PET-OMat-S (machine-learned potential) predicts that a neutral V_Mg center (site 1 of 3) in monoclinic Mg3Cd2Zn3O8 (Cm, No. 8) (32-atom host supercell, chemical potentials taken from the elemental phases) has a formation enthalpy of 7.9 eV.
mBEEF gives a (100) slab of tetragonal CaHfV2O8 (I-4m2, No. 119) (10.5 Å thick) (remark: doubtful: it includes the strain energy of another functional's geometry) a surface energy per unit area of 0.4 J/m².
PBEsol gives Sr3TaN3 (Cmcm) a formation energy of -1.0 eV atom⁻¹.
LDA gives a (11-20) slab of rhombohedral germanium(II) sulfide (R3m, No. 160) (7.5 Å thick) an ionisation energy of 5.0 eV. When GeS (orthorhombic (GeS-type, Pnma)) is measured, the ionisation energy is 5.7 eV (photoemission).
WC predicts that tetragonal SrBe2PAs (I4mm, No. 107) has a calculated largest energy gap near the Fermi level of 0.601 eV and a calculated ε(lowest unoccupied) − ε(highest occupied) of 0.601 eV.
MACE-MPA-0 (machine-learned potential) gives cubic Ca12SnSi3O4 (Im-3m, No. 229) an average volume per atom of 22 Å^3/atom.
r2SCAN predicts that monoclinic Ta2NbW2Mo4 (C2/m, No. 12) has a formation energy of -0.1 eV atom⁻¹.
r2SCAN predicts that Y3AuZn2 (P-3m1) has an electronic DOS in a window of about ±0.4 eV centered on the Fermi energy of 0.660 states/eV per atom.
optB88-vdW predicts that hexagonal BaRh2In (P63/mmc, No. 194) has a calculated energy gap of 0.0 eV.
HSE06 predicts that a neutral C_i center in cubic CaCu7O12 (Im-3, No. 204) (40-atom host supercell, chemical potentials taken from the elemental phases) (remark: doubtful: it includes the strain energy of another functional's geometry) has a formation enthalpy of -2.6 eV.
r2SCAN gives triclinic PtCu4Ni2 (P-1, No. 2) a formation energy of 0.0 eV atom⁻¹.
PBEsol predicts that a (0001) slab of hexagonal Ni2Sn3 (P63/mmc, No. 194) (18.5 Å thick) has an electronic DOS in a window of about ±0.2 eV centered on the Fermi energy of 0.456 states/eV per atom.
r2SCAN predicts that a Zn_Si center in monoclinic indium pyrosilicate (C2/m, No. 12) (1/8 substitution) has a calculated largest energy gap near the Fermi level of 2.475 eV and a calculated ε(lowest unoccupied) − ε(highest occupied) of 0.289 eV.
optB88-vdW predicts that a (100) thin film of AuGeTe4 (thickness ≈ 10 Å, indices referred to the ordered cell, S substituted for the outermost Te) has an electron work function of 6.0 eV.
r2SCAN predicts that tetragonal Zr5FeZn4 (P4/mmm, No. 123) has a calculated energy gap of 0.0 eV.
PBEsol gives a Pt_Au center in orthorhombic Ba2AuSn3 (Fmmm, No. 69) (1/4 substitution) a substitutional energy of -0.2 eV.
PBEsol predicts that a (010) slab of monoclinic iron(II) pyrophosphate (P21/c, No. 14) (4.9 Å thick) has a largest on-site spin moment of 3.390 μB.
r2SCAN gives a neutral H_i center in trigonal Mn2RuC6N6 (P-31m, No. 162) (30-atom host supercell, chemical potentials taken from the elemental phases) a formation enthalpy of 1.3 eV.
rVV10 predicts that trigonal Na2ReI6 (P-31m, No. 162) (remark: not the ground state) has a formation energy of -0.8 eV atom⁻¹.
HSE06 gives a (11-20) slab of hexagonal BaAgP (P63/mmc, No. 194) (8.9 Å thick) a calculated direct band gap of 1.094 eV.
r2SCAN gives Si substituting for Al in MnCo2Al (P4/mmm) (1 in 8) a substitutional energy of -0.5 eV.
EV93 gives a sheet of SnO (Pca21) (2 layers) an ionisation energy of 4.7 eV. In experiments on SnO (P4/nmm), the ionisation energy is 4.65 eV (film, p-type, measured in air, photoelectron spectroscopy in air).
LDA gives trigonal Li2PdBr6 (P-31m, No. 162) a formation energy of -1.1 eV atom⁻¹.
HSE06 gives a Mg_Sc center in tetragonal SrScSb (P4/nmm, No. 129) (1/8 substitution) a substitutional energy of 0.8 eV.
PET-MAD-S 1.6 (machine-learned potential) gives a Sn_Ga center (next to 1 As, 2 P and 1 Sb) in orthorhombic Ga3PAsSb (Pmn21, No. 31) (1/12 substitution) a substitutional energy of 1.0 eV.
r2SCAN gives hexagonal Ti2PBi (P63/mmc, No. 194) a unit cell dimension a of 3.674 angstrom and a lattice parameter c of 12.87 angstrom.
MACE-MPA-0 (machine-learned potential) gives a Bi_Te center (site 1 of 3) in orthorhombic HgZn3Te4 (Pmn21, No. 31) (1/16 substitution) a substitutional energy of 1.4 eV.
HSE06 predicts that kesterite-type CZGS has a calculated largest energy gap near the Fermi level of 1.959 eV and a calculated ε(lowest unoccupied) − ε(highest occupied) of 1.959 eV. Experimentally, Cu2ZnGeS4 (I-4) has a band gap of 2.25 eV (single crystal, spectroscopic ellipsometry at room temperature).
r2SCAN gives rhombohedral Ca3Ni8In (R3m, No. 160) a unit cell dimension a of 4.973 angstrom and a lattice parameter c of 24.47 angstrom.
BEEF-vdW predicts that the (001) surface of Ti2Sn (Cmcm) (4.4 Å film) has an electronic DOS in a window of about ±0.2 eV centered on the Fermi energy of 1.475 states/eV per atom.
LDA gives orthorhombic Ni6TiSi3Ge (Amm2, No. 38) (remark: doubtful: it includes the strain energy of another functional's geometry) a formation energy of -0.6 eV atom⁻¹.
PBEsol+D3(BJ) gives CaMg3O12 (C2) a calculated energy gap of 2.8 eV.